Computed values

We ran PET-OMat-S (machine-learned potential) on cubic hafnium oxide (Fm-3m, #225) and found that its structural energy difference relative to the Pca21 form is 59.75 meV per atom.
We ran SevenNet-0 (machine-learned potential) on Al3PAsSb (Cm, #8) and found that its bulk modulus K is 70 GPa.
When manganese(II) chloride (MnCl2) (C2/m, #12) is calculated with r2SCAN+rVV10, the bulk modulus K is 24 GPa. In experiments on MnCl2 (R-3m), the bulk modulus is 17.8 GPa.
When titanium monosulfide (TiS) (P-6m2, #187) (uniaxial strain ε = +2% along [0001]) is calculated with GGA-PBEsol, the mean transverse strain ε_trans is -0.585 %.
When CrMoS2Se2 (P3m1, #156) ((0001) plane strained biaxially by +2.4%) is calculated with rev-vdW-DF2, the unit-cell edge length a is 3.259 Å, the cell parameter along the c axis is 12.33 Å, the volumetric mass density is 5.417 g cm⁻³, the nearest-neighbor distance averaged over all atoms is 2.417 Å, the minimum first-shell distance around Mo is 2.420 Å and the longest Mo–X distance (X = first-shell neighbor) is 2.539 Å.
When MoW2TaS8 (P-6m2, #187) is calculated with PBE+D3(BJ), the volumetric mass density is 7.049 g cm⁻³, the nearest-neighbor distance averaged over all atoms is 2.420 Å, the unit-cell edge length a is 3.190 Å, the cell parameter along the c axis is 24.09 Å and the average Ta-site bond length (6 nearest neighbors) is 2.444 Å.
We ran LDA on CuCrS2 (R3m) (+3% biaxial strain in the (0001) plane) and found that its volume is 15.9 Å^3/atom. In experiments on unstrained CuCrS2 (R3m), the volume is 16.20 Å³/atom (4 K, diffraction).
We ran r²SCAN on yttrium niobate (YNbO4) (P2_1, #4) (remark: doubtful: it includes the strain energy of another functional's geometry) and found that its formation energy is -3.36 eV per atom.
When Bi2Cs3 (C2/c, #15) (uniaxial strain ε = +1% along [100]) is calculated with GGA-PBEsol, the unit-cell edge length a is 10.01 Å, the lattice parameter b is 10.29 Å, the cell parameter along the c axis is 10.00 Å, the volumetric mass density is 5.446 g cm⁻³, the nearest-neighbor distance averaged over all atoms is 3.501 Å and the minimum first-shell distance around Bi is 2.940 Å. When Bi2Cs3 (C2/c) is measured, a = 10.078, b = 10.321, c = 10.145 Å (on the paper's own axes).
We ran r²SCAN on Zr4WSi5 (R-3m) (at 6 GPa) and found that its volume is 18.0 Å^3/atom.
When HfTa3 (P-6m2) is calculated with GGA-PBE, the electronic density of states near the Fermi level (within about 0.2 eV) is 1.330 states/eV per atom and the mean Fermi speed is 3.657 10⁵ m/s.
When half-Heusler niobium iron antimonide is calculated with PET-OMat-S (machine-learned potential), the modulus of rigidity (Hill average) is 88.44 GPa, the modulus of elasticity (Hill average) is 220.4 GPa, the C11 is 310.0 GPa, the C12 is 62.04 GPa, the C44 is 70.35 GPa and the polycrystalline Poisson's ratio ν (Hill average) is 0.246.
We ran revTPSS on NbHfCaSrO6 (F-43m, #216) (remark: doubtful: it includes the strain energy of another functional's geometry) and found that its formation energy is -3.04 eV per atom.
When ScInN2 (P4/mmm) (-0.5% uniaxial strain along [100]) is calculated with PET-MAD-S 1.6 (machine-learned potential), the volume is 11.9 Å^3/atom.
When InGa2P3 (Cmc21) (+2% uniaxial strain along [100]) is calculated with PW91, the conduction-band effective mass is 0.07 mₑ.
When open-framework silicon (Si24) ((100) plane strained biaxially by -3%) is calculated with GGA-PBE, the calculated bandgap energy is 0.28 eV. In experiments on unstrained Si (orthorhombic o-Si24 (CAS zeolite type), Cmcm), the band gap is 1.3 eV (quasidirect, approximate).